{"compound": "Cs3V2O3(O2)F5", "space_group": "P-1", "method": "HSE06 hybrid DFT", "calculated least direct gap [eV]": 3.84}
{"compound": "chalcopyrite MgSnP2", "method": "HSE06 hybrid DFT", "calculated least direct gap [eV]": 2.10}
{"compound": "Ho3ScS6", "space_group": "R3", "method": "HSE06 hybrid DFT", "remark": "4f levels left out", "calculated least direct gap [eV]": 3.38}
{"compound": "zinc aluminum selenide", "space_group": "I-4, no. 82", "method": "HSE06 hybrid DFT", "calculated least direct gap [eV]": 3.36, "experimental value": "band gap 3.52 eV (13 K, optical energy gap)"}
{"compound": "Ba2YInSe5", "space_group": "Cmc21", "method": "HSE06 hybrid DFT", "calculated least direct gap [eV]": 2.04, "experimental value": "band gap 2.31 eV (powder, diffuse reflectance)"}
{"compound": "Tl2NbVO6", "space_group": "Imm2, no. 44", "method": "HSE06 hybrid DFT", "calculated least direct gap [eV]": 1.72}
{"compound": "Re2SiAs2", "space_group": "P-4c2, no. 116", "method": "HSE06 hybrid DFT", "calculated least direct gap [eV]": 0.98}
{"compound": "CaGaSiH", "space_group": "P3m1", "method": "DFT (PBE)", "calculated least direct gap [eV]": 1.34}